{"formula": "Ag5Al4", "sg": "Immm", "case": "-1.2% biaxial strain in the (010) plane", "xc": "PET-OMAD-S (machine-learned potential)", "volume [Å³/atom]": 16.0}
{"formula": "RhAgCu₂", "sg": "No. 25", "xc": "PET-OMAD-S (machine-learned potential)", "volume [Å³/atom]": 13.3}
{"formula": "CeSF", "sg": "P4/nmm", "xc": "DFT (PBEsol)", "volume [Å³/atom]": 17.3, "measured": "volume 18.45 Å³/atom (diffraction)"}
{"formula": "BaZrN₂", "sg": "No. 122", "xc": "DFT (PBEsol)", "volume [Å³/atom]": 18.9}
{"formula": "MgHg₄Zn₂Te₇", "sg": "No. 44", "xc": "DFT (r2SCAN)", "volume [Å³/atom]": 33.2}
{"formula": "ordered GeSe₀.₆Te₀.₄", "sg": "No. 166", "xc": "DFT (PBEsol)", "volume [Å³/atom]": 23.1}
{"formula": "Zr₅VC₆", "sg": "No. 12", "case": "-2.25% biaxial strain in the (001) plane", "xc": "DFT (PBEsol)", "volume [Å³/atom]": 11.7}
{"formula": "Fe₄Rh₅Zn", "sg": "No. 123", "xc": "MACE-MPA-0 (machine-learned potential)", "volume [Å³/atom]": 13.8}
{"formula": "Sc₃InGa₂Al₄P₁₀", "sg": "No. 5", "xc": "hybrid DFT (HSE06)", "volume [Å³/atom]": 22.5}
{"formula": "V₃BC₃", "sg": "No. 44", "xc": "PET-OMat-S (machine-learned potential)", "volume [Å³/atom]": 8.1}
{"formula": "N-diniobium pentoxide", "case": "-2.4% biaxial strain in the (001) plane", "xc": "PET-MAD-S 1.6 (machine-learned potential)", "volume [Å³/atom]": 13.5, "measured": "unstrained Nb2O5 (C2/c): volume 11.91 Å³/atom (diffraction)"}
{"formula": "GaAl₅P₄As₂", "sg": "No. 8", "xc": "DFT-LDA", "volume [Å³/atom]": 20.7}
{"formula": "AgZnNbO4", "sg": "I-4", "case": "+1.5% biaxial strain in the (001) plane", "xc": "SG4", "volume [Å³/atom]": 16.4}
{"formula": "silver sesquioxide", "sg": "No. 43", "xc": "DFT (r2SCAN)", "volume [Å³/atom]": 12.5, "measured": "volume 12.36 Å³/atom (diffraction)"}
{"formula": "9R-zinc monosulfide", "sg": "No. 160", "xc": "DFT (r2SCAN)", "volume [Å³/atom]": 19.6, "measured": "ZnS (4-layer polytype, P63mc): volume 19.81 Å³/atom (diffraction)"}
{"formula": "MgCd3S2TeSe", "sg": "Pm", "xc": "DFT (r2SCAN)", "volume [Å³/atom]": 27.9}
{"formula": "Cu₃SF₈", "sg": "No. 21", "xc": "DFT (PBEsol)", "volume [Å³/atom]": 13.6}
{"formula": "Cu2InO4", "sg": "I41/a", "xc": "DFT (PBEsol)", "remark": "doubtful", "volume [Å³/atom]": 10.3}
{"formula": "MgLa₂CrO₆", "sg": "No. 148", "xc": "DFT-LDA", "volume [Å³/atom]": 11.2}
{"formula": "C₃H₆N₁₀O₃", "sg": "No. 1", "xc": "rVV10", "volume [Å³/atom]": 9.3, "measured": "volume 9.53 Å³/atom (296 K, diffraction)"}
{"formula": "ordered Ta₀.₆₂₅Nb₀.₃₇₅N", "sg": "No. 38", "xc": "r2SCAN+SOC", "volume [Å³/atom]": 10.6}
{"formula": "Y₄AlBi₅", "sg": "No. 87", "xc": "DFT (PBEsol)", "volume [Å³/atom]": 29.7}
{"formula": "Ba₂MgBi₂", "sg": "No. 36", "case": "-0.8% uniaxial strain along [010]", "xc": "PET-OMat-S (machine-learned potential)", "volume [Å³/atom]": 41.3}
{"formula": "Zr4CoPt3Ge4", "sg": "Pm", "xc": "PET-OMat-S (machine-learned potential)", "volume [Å³/atom]": 17.0}
{"formula": "MnNiSn", "sg": "No. 216", "xc": "MS-PBEl", "volume [Å³/atom]": 17.0}
{"formula": "TaCo₂", "sg": "No. 227", "xc": "MACE-MPA-0 (machine-learned potential)", "volume [Å³/atom]": 12.7, "measured": "volume 12.59 Å³/atom (diffraction)"}
{"formula": "C₁₄H₁₄N₄O₄", "sg": "No. 2", "case": "at 4 GPa", "xc": "rVV10", "volume [Å³/atom]": 7.8, "measured": "C14H14N4O4 (P-1) at ambient pressure: volume 9.93 Å³/atom (298 K, diffraction)"}
{"formula": "Fe₆Mn₃PdNi₂", "sg": "No. 123", "xc": "DFT (PBEsol)", "remark": "doubtful", "volume [Å³/atom]": 11.0}
{"formula": "Sc₃Zn₄Si₄", "sg": "No. 71", "case": "-1.2% uniaxial strain along [010]", "xc": "DFT (r2SCAN)", "volume [Å³/atom]": 16.2}
{"formula": "MgY₃Al₂", "sg": "No. 123", "xc": "hybrid DFT (HSE06)", "volume [Å³/atom]": 24.6}
{"formula": "Bi₄SSeTe₄", "sg": "No. 160", "xc": "r2SCAN+rVV10", "volume [Å³/atom]": 32.4}
{"formula": "MoCo₄Pt", "sg": "No. 216", "case": "+2% biaxial strain in the (001) plane", "xc": "MACE-MPA-0 (machine-learned potential)", "volume [Å³/atom]": 12.3}